DFT results

Within PBEsol, magnesium telluride (MgTe) in F-43m, #216 is found to have a V/N of 33.4 Å3/atom. In the lab, MgTe (P63mc) shows a volume of 33.00 Å³/atom (diffraction).
HgZn3SSe3 in Cm, #8 was studied in PET-OMat-S (machine-learned potential), where its V/N equals 24.3 Å3/atom.
Within mBEEF, MgZrF6 in Fm-3m is found to have a V/N of 15.8 Å3/atom.
ordered Si0.5Ge0.5O2 in I-4, #82 was studied in PET-OMAD-S+D3(BJ) (machine-learned potential), where its V/N equals 14.8 Å3/atom.